First-principles data

[SevenNet-l3i5 (machine-learned potential)] orthorhombic Pd1 Si1 Te1 (space group Pca2_1, #29), under biaxial strain of +1% in the (100) plane: elastic strain energy = 1.026 meV/atom, average in-plane stress (σxx + σyy)/2 (tensile > 0) = 0.767 GPa
[r²SCAN] tetragonal Ta4FeP (tantalum iron phosphide) (space group P4/mcc, #124): spectral reflectance at 589 nm = 53.76 %, RI at 193 nm = 2.010
[GGA-PBEsol] rhombohedral KUF6 (potassium uranium fluoride) (space group R-3, #148): mean atomic volume = 16.8 Å³ per atom
[evGW0@r2SCAN] orthorhombic La1 O1 S1 (space group Cmce, #64), sheared by +2.4% between the [100] and [001] axes: calculated Eg = 3.28 eV; vs lab value: unstrained La1 O1 S1 (Cmce): band gap 2.56 eV (powder, diffuse reflectance)
[r2SCAN+D3(BJ)] triclinic B1 S1 Se1 (space group P-1, #2): calculated Eg = 1.99 eV
[GGA-PBEsol] Mo1 S3 Se1 W1, freestanding sheet, uniaxial ΔL/L0 = +2% along the in-plane direction orthogonal to a shortest lattice vector (remark: without LO-TO splitting): highest-frequency Γ mode without LO–TO splitting = 440 cm⁻¹
[rev-vdW-DF2] rhombohedral Au1 Ga1 S1 Te1 (space group R3m, #160): mean atomic volume = 25.0 Å³ per atom
[GGA-PBEsol] orthorhombic PuGe (plutonium germanide) (space group Pnma, #62): mean atomic volume = 22.1 Å³ per atom